DFT results

| compound | space group | theory | result | observed |
|---|---|---|---|---|
| tetragonal Pt4 Sb4 Ti3 | I-42m | HSE06 | calculated min. direct gap 1.71 eV | - |
| monoclinic Mg1 N3 Re1 | C2/c | HSE06 | calculated min. direct gap 2.78 eV | - |
| monoclinic Cu1 O3 Ta1 | C2/m | HSE06 | calculated min. direct gap 2.98 eV | Cu1 O3 Ta1 (R-3c): band gap 2.23 eV (powder, diffuse reflectance) |
| orthorhombic S1 Si1 Te1 | I212121 | HSE06 | calculated min. direct gap 1.82 eV | - |
| CuCo2O4 | P-1 | r2SCAN+U | calculated min. direct gap 1.55 eV | CuCo2O4 (spinel, Fd-3m): optical gap 1.38 eV (powder, direct transition, 32 nm crystallites, diffuse reflectance) |
| tetragonal K2 Na7 Sb3 | I4/mmm | HSEsol | calculated min. direct gap 1.15 eV; calculated electronic band gap E_g with SOC included 0.96 eV; density 3.07 g/cm^3; energy relative to competing phases 8 meV per atom | - |
| KLi2(OH)3 | P21/m | HSE06 | calculated min. direct gap 6.62 eV | - |
| Sr7Sc6TiO18 | R-3 | HSE06 | calculated min. direct gap 4.97 eV | - |
| W2SiO6 | Pnma | r2SCAN | calculated min. direct gap 0.31 eV | - |
| AlTaWO7 | P21/c | r2SCAN+rVV10 | calculated min. direct gap 3.01 eV | - |
| orthorhombic Ag1 Nb1 Rb2 S4 | Fddd | HSEsol | calculated min. direct gap 3.17 eV; calculated electronic band gap E_g with SOC included 3.12 eV; density 3.56 g/cm^3; energy relative to competing phases -8 meV per atom | - |
| CsKAg4Te2Se | C2/m | HSE06 | calculated min. direct gap 0.62 eV; calculated electronic band gap E_g with SOC included 0.56 eV | - |